Computed values

Compound; Space group; System; Theory; Remark; Result; observed
Ta2TiCo9; P-3m1; -; GGA-PBEsol; without LO-TO splitting; top zone-centre optical mode 299 1/cm; -
Ge6Se2Te3S; C2, no. 5; -; SevenNet-l3i5 (machine-learned potential); -; lowest zone-centre optic mode frequency (negative when imaginary) -41.38 1/cm; -
tungsten(III) oxide; P6_3/mmc, no. 194; -; vdW-DF-cx; -; average DOS within approximately ±0.2 eV of the Fermi level 0.556 states/eV per atom; -
BiCu4Ag4Sb3; P-43m, no. 215; -; r²SCAN-L; -; cell volume per atom 20 Å³ per atom; -
TaTiHf2Nb2Si4; P2/m; -; SCAN+rVV10; -; ΔHf -0.8 eV/atom; -
RuLiF6; P312, no. 149; -; optB88-vdW+SOC; -; computed energy gap 1.0 eV; -
Pt3RhIr2Ti2; Fmmm, no. 69; -; PET-MAD-S 1.6 (machine-learned potential); -; "shear sound speed (polycrystalline) 3.045 km s⁻¹; Debye temperature from elastic constants 411.8 K"; -
GaIrO4; I4_1md, no. 109; -; r²SCAN; -; average DOS within approximately ±0.4 eV of the Fermi level 0.353 states/eV per atom; -
SnHf2; I4/mcm, no. 140; -; DFT-LDA; -; average DOS within approximately ±0.2 eV of the Fermi level 0.400 states/eV per atom; -
Cd5SeTe4; I-4m2; -; PET-OMat-S (machine-learned potential); -; "lowest zone-centre optic mode frequency (negative when imaginary) 29.78 1/cm; average κL at 300 K 4.227 W/(m·K); κph(300 K) perpendicular to the c axis 4.537 W/(m·K); average κL at 300 K (isotopically pure) 4.272 W/(m·K)"; -
BiY2O2; I4/mmm, no. 139; -; GGA-PBEsol; -; "lattice parameter along the a axis 3.837 angstrom; unit-cell edge length c 13.35 angstrom; crystallographic density Dx 7.077 g/cc; ⟨dNN⟩ 2.471 angstrom"; a = 3.873, c = 13.264 Å (ThCr2Si2 type, polycrystal, nominal O content x = 1.6, excess interstitial O, powder XRD Rietveld)
ordered Hg0.2Zn0.8Se0.6Te0.4; Imm2, no. 44; -; MVS; -; electron effective mass m* 0.17 m0; -
MgZr3; Pmmm, no. 47; using the Zr3Zn cell parameters; HISS; -; average DOS within approximately ±0.2 eV of the Fermi level 0.776 states/eV per atom; -
ZrLaSi; P4/nmm, no. 129; -; GGA-PBEsol; without LO-TO splitting; top zone-centre optical mode 269 1/cm; -
rock-salt GaAs; Fm-3m; -; r²SCAN; -; cell volume per atom 19 Å³ per atom; GaAs (F-43m): volume = 22.59 Å³/atom (diffraction)
ordered Mg0.2Cd0.2Zn0.6S; R3m, no. 160; (0001) in-plane biaxial strain of -2%; HSE; -; computed Eg (direct) 2.861 eV; -